We ran PBE+U on orthorhombic GdCo3Si2 (space group Imma, no. 74) and found that its volume per atom is 13.8 Å³/atom. When trigonal LaYIn2O6 (space group P3m1, no. 156) is calculated with GGA-PBEsol, the electron band mass is 0.32 m₀. When quartz (SiO2) (space group P3_221, no. 154) (+2% (0001) biaxial strain) is calculated with GW (G0W0 from PBE), the calculated minimum direct band gap is 9.114 eV. Measurements on unstrained SiO2 (P42/mnm) find an optical gap of 8.75 eV (single crystal, 290 K, optical absorption threshold). When LiAlPBr (space group P63mc) (on the lattice of LiAlPCl) is calculated with GGA-PBE, the density of states within about 0.2 eV of the Fermi energy is 0.228 states/eV per atom. We ran GGA-PBE on HfZr2TiSi4 (space group Pmm2) and found that its calculated energy band gap is 0.00 eV. When tetragonal CuMnAs ((001) plane strained biaxially by +3%, remaining dimensions unchanged) is calculated with GGA-PBE, the average nearest-neighbor distance is 2.500 Å, the minimum first-shell distance around Mn is 2.467 Å and the first-shell Mn bond distance (max.) is 2.923 Å. We ran r²SCAN on cubic MnFeCoSn (space group F-43m, no. 216) and found that its magnetization M is 1.51 Bohr magnetons per atom. As measured, MnFeCoSn (F-43m) has a saturation moment per atom of 1.025 μB (5 K, SQUID-VSM magnetometry). When monoclinic NaBiTi2O6 (space group C2/m, no. 12) (+1% (100) biaxial strain) is calculated with r²SCAN, the energy relative to the unstrained structure is 1.270 meV atom⁻¹ and the average in-plane normal stress (+ tensile, − compressive) is 1.510 GPa.